{"compound": "NaCsSe", "space_group": "P4/nmm", "method": "HSE06", "calculated E_g [eV]": 3.11}
{"compound": "TlNa2", "space_group": "P-3m1", "method": "r²SCAN", "calculated density [g/cm3]": 4.42, "cohesive energy (E_coh) [eV atom⁻¹]": 1.46, "D(E_F) [per eV per atom]": 0.47}
{"compound": "AlTh2H4", "space_group": "I4/mcm", "method": "r²SCAN", "calculated density [g/cm3]": 8.66, "energy relative to competing phases [meV/atom]": 43, "cohesive energy (E_coh) [eV atom⁻¹]": 4.05, "D(E_F) [per eV per atom]": 0.21}
{"compound": "TeSeO4", "space_group": "Cmc21", "method": "G0W0 from r²SCAN (with r²SCAN's spin-orbit coupling added)", "calculated direct bandgap E_g,dir (G0W0 with SOC) [eV]": 5.07, "calculated direct QP gap minus fundamental QP gap (G_0W_0, SOC included) [eV]": 0.40}
{"compound": "Pb6B10O21", "space_group": "P-1", "method": "r²SCAN", "calculated E_g [eV]": 3.62}
{"compound": "ThIrSb", "space_group": "F-43m", "method": "r²SCAN+rVV10", "ΔH_f [eV atom⁻¹]": -1.02}
{"compound": "SnCuLaH", "space_group": "P-3m1", "method": "r²SCAN", "calculated density [g/cm3]": 7.01, "energy relative to competing phases [meV/atom]": 29, "cohesive energy (E_coh) [eV atom⁻¹]": 3.95, "D(E_F) [per eV per atom]": 0.43}
{"compound": "Sc2Ir6P", "space_group": "Fm-3m", "method": "r²SCAN", "volume per atom [Å³ per atom]": 15.5}
{"compound": "NbIn2S2", "space_group": "R3m", "method": "optB88-vdW", "volume per atom [Å³ per atom]": 22.7}
{"compound": "In2MgLu", "space_group": "Cmcm", "method": "anisotropic Eliashberg theory in PBEsol", "superconducting transition temperature from anisotropic Eliashberg theory [K]": 0.0}
{"compound": "NiLiKC2", "space_group": "Cm", "method": "r²SCAN+rVV10", "calculated E_g [eV]": 0.08}
{"compound": "BaB2Se4", "space_group": "I422", "method": "r²SCAN", "magnetic moment [μ_B/atom]": 0.00}
{"compound": "In2S3", "space_group": "R3m", "method": "rev-vdW-DF2", "volume per atom [Å³ per atom]": 24.4, "lab value": "In2S3 (R-3c): volume = 21.83 Å³/atom (diffraction)"}
{"compound": "Nb2ZrO6F2", "space_group": "Cm", "method": "r²SCAN+rVV10", "ΔH_f [eV atom⁻¹]": -3.24}
{"compound": "wurtzite LiI", "method": "r²SCAN, of the electrons alone, at long wavelengths", "index of refraction (n)": 1.738, "double refraction": 0.009, "lab value": "LiI (Fm-3m): refractive index = 1.955 (at 589 nm, 298 K)"}
{"compound": "AlNSCl3", "space_group": "C2/m", "method": "HSE06+D3", "magnetic moment [μ_B/atom]": 0.00}
{"compound": "CeTiO4", "space_group": "P4/nbm", "method": "r²SCAN+rVV10", "calculated density [g/cm3]": 5.82, "energy relative to competing phases [meV/atom]": 58, "cohesive energy (E_coh) [eV atom⁻¹]": 6.96}
{"compound": "KGeBr2F", "space_group": "P21/m", "method": "r²SCAN+rVV10", "ΔH_f [eV atom⁻¹]": -1.62}
{"compound": "Zn3MgLiP3", "space_group": "Cm", "method": "r²SCAN+rVV10", "magnetic moment [μ_B/atom]": 0.00}
{"compound": "BaHI", "space_group": "P4/nmm", "method": "r²SCAN", "average electron effective mass [m0]": 0.47}
{"compound": "WRb2O2F4", "space_group": "Cm", "method": "at 0 K, r²SCAN", "largest clamped electro-optic coefficient [pm/V]": 2.16, "clamped (n³r)_max [pm/V]": 7.9, "highest ratio of constant-strain n³r to relative permittivity along the field [pm/V]": 1.22}
{"compound": "BaMgTa2O6", "space_group": "R3", "system": "wavelength: 633, thickness: 200", "method": "PBEsol, from the optical spectrum", "intraband plasma frequency [eV]": 3.26}
{"compound": "BaGeTe2", "space_group": "R-3m", "method": "r²SCAN", "remark": "without LO-TO splitting", "highest Γ-point phonon frequency [cm^-1]": 134}
{"compound": "Pd2SrSi2", "space_group": "I4/mmm", "method": "r²SCAN", "calculated density [g/cm3]": 6.40, "energy relative to competing phases [meV/atom]": -12, "cohesive energy (E_coh) [eV atom⁻¹]": 4.63, "D(E_F) [per eV per atom]": 0.54}
{"compound": "NbHgO3", "space_group": "C2/m", "method": "r²SCAN", "average electron effective mass [m0]": 0.56}
{"compound": "In2Pd3S2", "space_group": "R-3m", "method": "r²SCAN", "ΔH_f [eV atom⁻¹]": -0.54}
{"compound": "La2NaSi2Te2", "space_group": "R-3m", "method": "r²SCAN", "ΔH_f [eV atom⁻¹]": -1.18}
{"compound": "Hg2Sr3Ba3Si", "space_group": "P-62m", "method": "r²SCAN", "ΔH_f [eV atom⁻¹]": -0.37}
{"compound": "BiNb3", "space_group": "Pm-3n", "method": "PBEsol", "superconducting coherence length in the clean limit [nm]": 937, "electron–phonon coupling constant times mean square phonon energy [meV²]": 170, "defect-free London length λ_L [nm]": 101, "logarithmic average phonon frequency ω_log [meV]": 18.2}
{"compound": "Zr2MgCaN4", "space_group": "I-4m2", "method": "HSE06", "calculated E_g [eV]": 1.21}
{"compound": "SnCd3Na2As4", "space_group": "Cm", "method": "r²SCAN+rVV10", "magnetic moment [μ_B/atom]": 0.00}
{"compound": "AuAgTe", "space_group": "C222", "method": "r²SCAN+rVV10", "exfoliation energy normalised by in-plane area [meV Å⁻²]": 26.8}